Calculated properties

PBE+D3(BJ) gives GeP [C2/m] a volume of 19.8 Å³/atom. Experiment gives it a volume of 20.75 Å³/atom (90 K, diffraction).

PBE+D3 gives anticotunnite rubidium sulfide(0 1 0) (7.6 Å thick) an ionization potential of 2.18 eV.

PBEsol predicts that a neutral Al vacancy (site 5 of 5) in WMoAl10 [P312] (36-atom cell) has a density of states within about 0.4 eV of the Fermi level of 0.283 states/eV per atom.

r2SCAN gives monoclinic Al2InGaP4 [Pm] a volume of 21.7 Å³/atom.

r2SCAN gives the Mo_Ta defect in rhombohedral Li2TaSbO6 [R3] (1 out of 4) a net spin moment of the cell of 0.998 μB and a largest spin moment on one atom of 0.796 μB.

PBE gives orthorhombic Cd4ZnTe5(1 0 0) [Imm2] (6.9 Å thick) an electron affinity of 3.77 eV.

PBEsol gives tetragonal Ag3Br2I(1 1 0) [I4/mmm] (8.7 Å thick) an electron affinity of 4.40 eV.

vdW-DF-C09 gives the Pb_Sn defect in tetragonal barium tetrafluorostannate (1 out of 4) a calculated widest gap near the Fermi level of 3.234 eV and a calculated gap between filled and empty levels of 3.234 eV.

LDA gives the neutral H_i defect in trigonal InAlNSb [P3m1] (supercell size: 36 atoms, reference: pure elements) (remark: doubtful: it includes the strain energy of another functional's geometry) a formation energy of -0.86 eV.

r2SCAN predicts that the Sn_Si defect (site 1 of 2) in 6R-calcium disilicide (1 out of 16) (remark: doubtful) has a density of states within about 0.4 eV of the Fermi level of 0.146 states/eV per atom.

PBEsol predicts that the neutral V_O defect in tetragonal zinc oxide [P4_2/mnm] (in-plane strain: +3% biaxial, plane: (001), cell size: 32 atoms, μ_O at the O-rich limit) has a formation energy of 3.91 eV.

PBEsol gives tetragonal Cs2InAlBr4Cl2 [I4/mmm] a lattice constant a of 7.904 Å, a lattice constant c of 10.56 Å, a density of 4.016 g/cm³, a mean distance to the nearest neighbour of 2.771 Å and a shortest distance between two atoms of 2.300 Å.

PBE+D3(BJ) gives α-tin monoxide [P4/nmm] a lattice constant a of 3.838 Å, a lattice constant c of 4.748 Å, a density of 6.397 g/cm³, a mean distance to the nearest neighbour of 2.243 Å and a mean spacing of the layers of 4.748 Å. As measured, SnO (P4/nmm) has a = 3.8, c = 4.84 Å (tetragonal) and a density of 6.3 g/cm³.

revPBE gives orthorhombic Fe2CoCu(1 1 0) [Pmmm] (8.3 Å thick) a density of states within about 0.2 eV of the Fermi level of 1.014 states/eV per atom, a spin polarisation near the Fermi level of -65.21 % and a largest spin moment on one atom of 2.768 μB.

PBE+D3(BJ) predicts that the neutral V_Se defect (site 2 of 3) in trigonal TaMoSSe3 [P3m1] (cell size N_atoms = 24) has a mean outward shift of the defect site's first shell of neighbours of -0.023 Å and a largest shift of a host atom of 0.043 Å.

optB88-vdW predicts that rhombohedral ZrNbC2(11-20) [R-3m] (4.8 Å thick) has a work function of 4.01 eV.

HSE06@PBE gives the neutral V_Br defect in vacancy-ordered double perovskite rubidium hexabromotellurate [Fm-3m] (cell size N_atoms = 36) a calculated widest gap near the Fermi level of 1.278 eV, a calculated gap between filled and empty levels of 1.278 eV, a net spin moment of the cell of 0.999 μB and a largest spin moment on one atom of 0.271 μB. In the lab, undoped Rb2TeBr6 (Fm-3m) shows an optical gap of 2.07 eV (powder, UV-visible absorption edge).

LDA gives tetragonal HfW2CrN2(1 1 0) [P4mm] (8.6 Å thick) (remark: doubtful) a surface energy of 2.34 J/m2.

SevenNet-0 (machine-learned potential) predicts that orthorhombic KLaC2O6 [Pmn2_1] has a volume of 14.3 Å³/atom.

r2SCAN gives the neutral V_Cd defect (site 2 of 2) in tetragonal Cd3ZnS4 [P-42m] (32-atom simulation cell, -0.5% equibiaxial strain parallel to (001)) (remark: doubtful: the moment doesn't fit the electron count, so bands are partly filled on this k-mesh) a net spin moment of the cell of 1.472 μB and a largest spin moment on one atom of 0.170 μB.

PET-OMat-S (machine-learned potential) gives the neutral V_Ta defect in tetragonal TaWMo [I4mm] (supercell size: 27 atoms, reference: pure elements) a formation energy of 4.56 eV.

PBE+D3(BJ) predicts that orthorhombic GeSiO4(1 0 0) [Pmn2_1] (8.3 Å thick) has an electron affinity of 5.48 eV.

r2SCAN gives tetragonal SnGeO4(0 0 1) [P-42_1m] (18.3 Å thick) an electron affinity of 5.51 eV.

WC gives trigonal MgCdTe2(11-20) [P3m1] (9.2 Å thick) (remark: doubtful: it includes the strain energy of another functional's geometry) a surface energy of 0.31 J/m2.

PBEsol gives the neutral Al_Hf defect (site 2 of 2) in rhombohedral Al4Hf3C6 [R-3m] (cell size N_atoms = 52) a density of states within about 0.4 eV of the Fermi level of 0.154 states/eV per atom.

r2SCAN predicts that a neutral Sc vacancy (site 1 of 3) in Sc6InN7 [C2/m] (28-atom cell) (remark: doubtful: the moment doesn't fit the electron count, so bands are partly filled on this k-mesh) has a net spin moment of the cell of 1.858 μB and a largest spin moment on one atom of 0.374 μB.

PET-OMAD-S+D3(BJ) (machine-learned potential) gives Sn5S7Se3 [Cm] (remark: without LO-TO splitting) a highest zone-center phonon of 319 cm-1.

HSE06@PBE gives trigonal MoSSe [P-3m1] a calculated smallest direct gap of 2.209 eV.

SevenNet-0 (machine-learned potential) gives the (1 1 0) facet of tetrataenite (FeNi) (3.5 Å thick) a surface energy of 1.82 J/m2.

PBEsol+D3 predicts that an ultrathin sheet of trigonal Al2SeS [P-3m1] (N = 3 layers) has a calculated smallest direct gap of 2.365 eV.

MACE-MPA-0 (machine-learned potential) predicts that tetragonal Al5Sb4As [I-4] has a formation energy of -0.21 eV/atom.

PBE gives orthorhombic Sn4Si3GeO16 [Pmm2] a formation energy of -1.89 eV/atom.